{"formula": "C10H4N2S2", "sg": "P21/c", "xc": "r2SCAN+D3(BJ)", "length of lattice vector a [Å]": 3.819, "b [Å]": 9.754, "unit-cell parameter c [Å]": 11.77, "mass per unit volume [g/cm3]": 1.639, "mean nearest-neighbour distance [Å]": 1.238, "interaxial angle β in the conventional cell [°]": 92.36, "measured": "a = 3.908, b = 9.883, c = 12.009 Å (single crystal, 293 K, single-crystal X-ray diffraction, on the paper's own axes)"}
{"formula": "tetragonal Cr2 N4 Nb1 W4 Zr1", "sg": "I4mm", "case": "uniaxial [001] strain of +1.2%", "xc": "OFR2", "DOS near E_F (about ±0.4 eV) [states/eV per atom]": 0.368}
{"formula": "tetragonal Co3 Ru3 Ti1 W1", "sg": "P-4m2", "case": "+2% equibiaxial strain in (100), other strain components zero", "xc": "PBEsol", "DOS near E_F (about ±0.2 eV) [states/eV per atom]": 1.150, "ΔE vs. the undeformed cell [meV per atom]": 17.98, "average in-plane stress (tensile positive) [GPa]": 11.23}
{"formula": "Th3P4-type trihafnium tetranitride", "case": "uniaxial [111] strain of +2.4%", "xc": "MGGAC", "directionally averaged hole effective mass (harmonic mean) [m₀]": 0.550}
{"formula": "trigonal Cu2 La1 Li1 Ni2", "sg": "P-3m1", "case": "(10-10) plane strained biaxially by +1%", "xc": "PET-MAD-S 1.6 (machine-learned potential)", "ΔE vs. the undeformed cell [meV per atom]": 0.867, "average in-plane stress (tensile positive) [GPa]": 0.928}
{"formula": "La3CuN3", "sg": "P4/mmm", "xc": "HSE06", "computed bandgap energy [eV]": 0.00}
{"formula": "BaSrFe2O6", "sg": "P4/mmm", "xc": "HSE06", "magnetic moment per atom [μB/atom]": 0.80}
{"formula": "monoclinic monosilane (SiH4)", "sg": "C2/c", "case": "at a pressure of 2 GPa", "xc": "vdW-DF3-opt1", "volume per atom [Å³ per atom]": 9.6}
{"formula": "ScVTa2O8", "sg": "P2", "case": "+3% biaxial strain in the (001) plane", "xc": "LAK", "magnetic moment per atom [μB/atom]": 0.17}
{"formula": "monoclinic ordered Ga0.4In0.6N", "sg": "C2/m", "xc": "GW (G₀W₀@PBE)", "computed E_g^dir [eV]": 1.595}
{"formula": "tetragonal ordered In0.2Al0.8As0.8Sb0.2", "sg": "I-4m2", "case": "at a pressure of 8 GPa", "xc": "PET-OMat-S (machine-learned potential)", "volume per atom [Å³ per atom]": 23.3}
{"formula": "27H-carborundum", "sg": "P3m1", "case": "(0001) plane strained biaxially by +0.5%", "xc": "r2SCAN+D3(BJ)-ATM", "computed E_g^dir [eV]": 3.491, "measured": "unstrained SiC (3C, F-43m): smallest direct gap = 6.0 eV (298 K)"}
{"formula": "Zr5Ge", "sg": "P-62m", "xc": "r2SCAN", "mass per unit volume [g/cm3]": 6.742, "mean nearest-neighbour distance [Å]": 3.024, "length of lattice vector a [Å]": 5.502, "unit-cell parameter c [Å]": 4.968, "mean bond length between the Zr site and its 12 nearest neighbours [Å]": 3.142}
{"formula": "tetragonal Ag1 Pd2 Zn1", "sg": "P4/mmm", "case": "initially P4/mmm", "xc": "optB88-vdW", "lowest ω_opt(Γ) (< 0 if imaginary) [cm⁻¹]": 102.0}
{"formula": "trigonal Al2 Rh2 Si1", "sg": "P-3m1", "xc": "r2SCAN", "K_0 [GPa]": 182}
{"formula": "orthorhombic Ge1 Ni3 S4", "sg": "Pmm2", "xc": "AM05", "DOS near E_F (about ±0.2 eV) [states/eV per atom]": 0.764}
{"formula": "rutile WO2", "sg": "P42/mnm", "case": "-1% biaxial strain in the (100) plane", "xc": "r2SCAN", "DOS near E_F (about ±0.2 eV) [states/eV per atom]": 0.282, "ΔE vs. the undeformed cell [meV per atom]": 2.819, "average in-plane stress (tensile positive) [GPa]": -3.913}
{"formula": "hexagonal Mo3 S8 V1", "sg": "P-6m2", "xc": "rev-vdW-DF2+SOC", "magnetic moment per atom [μB/atom]": 0.06}
{"formula": "orthorhombic Ag1 Ru7", "sg": "Fmm2", "case": "lattice fixed to that of Co7Ag", "xc": "PBEsol", "DOS near E_F (about ±0.2 eV) [states/eV per atom]": 0.815}
{"formula": "tetragonal Cu2 Ga1 Mn1", "sg": "P4/mmm", "xc": "mTASK", "magnetic moment per atom [μB/atom]": 0.00}
{"formula": "tetragonal Cl1 Cs2 N3", "sg": "P4/mbm", "xc": "SevenNet-0 (machine-learned potential)", "remark": "without LO-TO splitting", "highest phonon wavenumber at q = 0 (without LO–TO splitting) [cm⁻¹]": 2108}
{"formula": "monoclinic Ag1 Ba1 Sc1 Se3", "sg": "P21/m", "case": "(001) plane strained biaxially by -0.8%", "xc": "HSE06", "computed E_g^dir [eV]": 1.572}
{"formula": "orthorhombic C12H8O4S4", "sg": "C2221", "xc": "r2SCAN+D3(BJ)-ATM", "m_e* [m₀]": 1.83}
{"formula": "tetragonal Ag4 Hf1 Sc3", "sg": "I4/mmm", "case": "I4/mmm ordered phase, 42% dissimilar pairs", "xc": "r2SCAN", "E_f [eV atom⁻¹]": -0.17}